{"formula": "Hf2ZrN", "sg": "Cmmm", "xc": "r²SCAN", "remark": "without LO-TO splitting", "highest zone-center phonon [cm-1]": 616}
{"formula": "pseudo-scheelite caesium perrhenate", "xc": "r²SCAN", "remark": "without LO-TO splitting", "highest zone-center phonon [cm-1]": 1001}
{"formula": "triclinic Ba3Ge2B6O16", "sg": "P-1", "xc": "r²SCAN", "remark": "without LO-TO splitting", "highest zone-center phonon [cm-1]": 1372}
{"formula": "orthorhombic LaPS", "sg": "Pnma", "xc": "r²SCAN", "remark": "without LO-TO splitting", "highest zone-center phonon [cm-1]": 443}
{"formula": "orthorhombic PtLaSi2", "sg": "Cmcm", "xc": "r²SCAN", "remark": "without LO-TO splitting", "highest zone-center phonon [cm-1]": 366}
{"formula": "orthorhombic CuGeON", "sg": "Pmc21", "xc": "r²SCAN", "remark": "without LO-TO splitting", "highest zone-center phonon [cm-1]": 903}
{"formula": "δ′-strontium metasilicate", "xc": "r²SCAN", "remark": "without LO-TO splitting", "highest zone-center phonon [cm-1]": 1069}
{"formula": "cubic FeLiRb2F6", "sg": "Fm-3m", "xc": "r2SCAN+U", "remark": "without LO-TO splitting", "highest zone-center phonon [cm-1]": 500}
{"formula": "2H-PbI2", "sg": "P-3m1", "lab value": "PbI2 (layered hexagonal, P-3m1): highest zone-centre phonon = 94.1 cm⁻¹ (film, 300 K, Raman)", "xc": "r2SCAN+rVV10", "remark": "without LO-TO splitting", "highest zone-center phonon [cm-1]": 114}
{"formula": "monoclinic MoTaCa2O6", "sg": "P21/c", "xc": "r2SCAN+U", "remark": "without LO-TO splitting", "highest zone-center phonon [cm-1]": 805}
{"formula": "MgSnO3", "sg": "I4/mcm", "xc": "r²SCAN", "remark": "has imaginary modes; without LO-TO splitting", "highest zone-center phonon [cm-1]": 878}
{"formula": "tetragonal BiZnBaF", "sg": "P4/nmm", "xc": "r2SCAN+rVV10", "remark": "has imaginary modes; without LO-TO splitting", "highest zone-center phonon [cm-1]": 233}